First-principles data

Calculations on rhombohedral Ge₇Si₃ (R3m, rhombohedral) (+0.5% biaxial strain parallel to (112̄0)) with GFN1-xTB (tight binding) yield a calculated direct band gap of 0.559 eV. With PBEsol, we obtain for monoclinic gallium aluminum nitride (GaAl₃N₄) (Pm, monoclinic) (+1.5% biaxial strain parallel to (001)) a calculated direct band gap of 3.287 eV. In the lab, Al0.75Ga0.25N (alloy, wurtzite, P63mc) shows a band gap of 5.25 eV (film, 300 K, deep-UV photoluminescence). Calculations on trigonal sodium zirconium tungsten chloride (Na₂ZrWCl₆) (P3̄m1, trigonal) with PBE yield a calculated direct band gap of 0.502 eV. With PBE0@PBE, we obtain for trigonal WMoS₂Se₂ (P3m1, trigonal) (pressurized to 2 GPa) a calculated direct band gap of 2.580 eV. When WMoS2Se2 (alloy, P63/mmc) is measured, the optical gap is 1.74 eV (nanostructure, UV-Vis absorbance). Calculations on Sn4S7Se (P3m1) (+4.5% uniaxial strain along [0001]) with HSE06 yield a calculated direct band gap of 1.865 eV. With GW (G0W0 from PBE), we obtain for trigonal scandium indium aluminum nitride (ScInAl₂N₄) (P3m1, trigonal) (-3% biaxial strain parallel to (101̄0)) a calculated direct band gap of 2.555 eV. Calculations on wurtzite lithium fluoride with GW (G0W0 from PBEsol) yield a calculated direct band gap of 12.02 eV. Experimentally, LiF (Fm-3m) has a band gap of 14.2 eV (bulk). Calculations on orthorhombic zinc germanium nitride with HSE06@PBE yield a calculated direct band gap of 3.266 eV. When ZnGeN2 (Pna21) is measured, the band gap is 3.3 eV (approximate value). With PBEsol, we obtain for rhombohedral lanthanum hafnium zirconium oxide (La₄HfZr₂O₁₂) (R3̄, rhombohedral) (+2% strain along [112̄0], no Poisson relaxation) a calculated direct band gap of 3.933 eV. With r2SCAN+D3(BJ)-ATM, we obtain for monoclinic magnesium zinc oxide (MgZnO₂) (C2/m, monoclinic) a calculated direct band gap of 3.206 eV. In experiments on MgZnO2 (alloy, P63mc), the band gap is 4.5 eV (film). With HSEsol, we obtain for tetragonal zirconium titanate (I4̄m2, tetragonal) (+3% strain along [001], no Poisson relaxation) a calculated direct band gap of 3.825 eV. Experiment gives unstrained ZrTiO4 (alloy, Pbcn) a band gap of 3.65 eV (diffuse reflectance at room temperature). Calculations on a 2D sheet of titanium dibromide (+2.4% uniaxial strain along the shortest lattice vector) with HSE06 yield a calculated direct band gap of 0.738 eV.